Simulation summary

Within HSE06, H6IrY [R-3m] is found to have a softest optical mode frequency at q = 0 (negative if unstable) of 64.09 1/cm. Cu4InLa3O8 [R-3m] was studied in vdW-DF (remark: doubtful: it includes the strain energy of another functional's geometry), where its enthalpy of formation equals -2.1 eV per atom. MgIrZn [Imma] was studied in HSE06, where its mean density of states in a window of roughly ±0.2 eV centred on E_F equals 0.373 states/eV per atom. HfSe2 (hafnium diselenide) [R-3m] was studied in LDA, where its theoretical E_gap equals 0.3 eV. When HfSe2 (P-3m1) is measured, the band gap is 1.1 eV.